DFT results

| compound | symmetry | case | functional | remark | calculated Eg [eV] | observed |
|---|---|---|---|---|---|---|
| K2TiBr4I2(001) | C2/m | 18.7 Å thick | r2SCAN meta-GGA | - | 1.5 | - |
| Na2Li2CaBi2(11-20) | R-3m | 9.9 Å thick | HSE06 hybrid DFT | - | 1.0 | - |
| Ca2MnBiO6(010) | C2/m | 11.1 Å thick | r²SCAN+rVV10 | not the ground state | 0.0 | - |
| La2Pd6Al | - | (10-10)-cut slab, ca. 10 Å thick, in the ordered crystal's own setting, outermost La sites occupied by Lu | HSE06 hybrid DFT | - | 0.0 | - |
| Sr2CdTeO6(010) | C2/m | 5.7 Å thick | HSEsol | - | 2.6 | bulk Sr2CdTeO6 (P21/c): band gap = 3.8 eV (powder, diffuse reflectance) |
| IrZn8 | - | (100) film, about 8 Å thick ({110} on the underlying cubic axes), with Hg for the outermost Zn | HISS+SOC | - | 0.0 | - |
| V7Co6 | R-3m | (10-11) surface, 4.0 Å film | vdW-DF2 | - | 0.0 | - |
| KCdAs | P4/nmm | (100) surface, 9.0 Å film | optB88-vdW | - | 0.3 | - |